RbNH2SO3 (Pbca): calculated and measured properties

### Volume
| source | value | notes |
|---|---|---|
| measured | 13.11 Å³/atom | 298 K, diffraction |
| r²SCAN | 13.08 Å³/atom | calculated |